First-principles data

Bi2Hg3S2Cl8 (C2/m, #12) / r2SCAN+rVV10 / computed band gap 3.37 eV [experiment: band gap 3.26 eV (optical measurement)]
stannous bromide (Pnma, #62) / r2SCAN+rVV10 / computed band gap 2.71 eV [experiment: band gap 3.5 eV (single crystal, 300 K, optical absorption)]
Si7C (P-43m) / DFT (r2SCAN) / computed band gap 0.00 eV
NaZn(SO4)F (C2/c, #15) / DFT (r2SCAN) / computed band gap 5.32 eV